DFT results

crystal  symmetry  case  measured  method  remark  result
PbGe3O8  No. 12  +0.8% [010] uniaxial strain  -  SCAN  -  computed E_g (direct) 0.745 eV
beta-MgMoO4  C2/m  +3% uniaxial strain along [100]  unstrained MgMoO4 (C2/m): band gap 4.97 eV (single crystal, optical absorption edge)  hybrid DFT (HSE06)  -  computed E_g (direct) 5.324 eV; E_strain 3.901 meV per atom; uniaxial stress (+ tensile, − compressive) 3.262 GPa
SnBrI  No. 62  +0.5% (001) biaxial strain  -  evGW0@PBEsol  -  computed E_g (direct) 3.413 eV
Sn3S5Se  R3  -  -  hybrid DFT (HSE06)  -  computed E_g (direct) 2.230 eV
C18H10Cl2  No. 2  under 4 GPa  -  r²SCAN+D3(BJ)  -  computed E_g (direct) 1.013 eV
ordered AlP0.4As0.6  No. 119  under 4 GPa  -  WC  -  computed E_g (direct) 1.345 eV
C7H6N4Se3  P-1  -  -  GW (G0W0@PBEsol)  -  computed E_g (direct) 3.375 eV
LiCuS  Cmcm  -  -  BLYP  -  computed E_g (direct) 1.266 eV
TlVF8  No. 38  -  -  DFT (r2SCAN)  -  computed E_g (direct) 2.658 eV
CuGa2PSe2  No. 119  -  -  WC  doubtful: the gap is so narrow that the bands may be crossed or inverted  computed E_g (direct) 0.101 eV
wurtzite ZnSe  P63mc  -1.5% uniaxial strain along [11-20]  unstrained ZnSe (wurtzite, P63mc): band gap 2.8 eV (300 K, direct)  r²SCANh  -  computed E_g (direct) 2.402 eV
SnHf2S2Se4  No. 156  -  -  hybrid DFT (HSE06)  -  computed E_g (direct) 2.109 eV
LiLuNiPb  F-43m  +1.5% biaxial strain in the (001) plane  -  PBE0-1/3  -  computed E_g (direct) 1.410 eV
C13H6Cl2N3O2  No. 14  -4.5% (001) biaxial strain  -  HSE06+D3  -  computed E_g (direct) 1.264 eV
ThTeF2  No. 59  -  -  DD-r²SCANH  -  computed E_g (direct) 2.447 eV
SiF4  C2/c  -  -  HSE06+D3  -  computed E_g (direct) 10.30 eV
Cs4CdAs2  No. 166  -  -  evGW@r²SCAN  -  computed E_g (direct) 1.986 eV
orthorhombic Bi2Se3  -  -  Bi2Se3 (tetradymite, R-3m): band gap 0.27 eV (298 K)  LAK  -  computed E_g (direct) 1.511 eV
MgV2O2F8  No. 12  -1% (001) biaxial strain  -  CAM-B3LYP  -  computed E_g (direct) 8.860 eV
rhombohedral S  R-3  +2.25% biaxial strain in the (0001) plane  -  PBEsol+D3  -  computed E_g (direct) 2.317 eV
PdSiSe3  No. 12  +2% [100] uniaxial strain, lateral dimensions fixed  -  GW (G0W0@r²SCAN)  -  computed E_g (direct) 2.355 eV
ordered Mg0.2Cd0.8O  No. 87  -  -  hybrid DFT (HSE06)  -  computed E_g (direct) 2.555 eV
C3Cl3N3  C2/c  at 2 GPa  -  DFT-LDA  -  computed E_g (direct) 3.556 eV
GaAl6Sb4As3  No. 160  -  -  SCAN0  -  computed E_g (direct) 1.773 eV
Hf2Pt2S3Se5  P3m1  +2% uniaxial strain along [1-100]  -  r²SCANh  -  computed E_g (direct) 1.713 eV
W2VReS8  Imm2  -  -  DFT-LDA  -  computed E_g (direct) 1.093 eV
C28H30O2S2  No. 2  under 2 GPa  -  SCAN  -  computed E_g (direct) 0.778 eV
Cs3NbO4  No. 44  +0.75% (001) biaxial strain  -  DFT (r2SCAN)  -  computed E_g (direct) 4.008 eV
Hf3GeO8  No. 121  cell parameters taken from Hf3SiO8  -  AM05  -  computed E_g (direct) 4.839 eV
FeSbSe  No. 14  +2.4% (001) biaxial strain, out-of-plane dimension fixed  -  DFT (r2SCAN)  -  computed E_g (direct) 0.731 eV
CaSnCl6  P312  -  -  N12-SX  -  computed E_g (direct) 3.955 eV
MgSbS2I  No. 12  cell parameters taken from MgSbSe2I  -  hybrid DFT (HSE06)  -  computed E_g (direct) 1.821 eV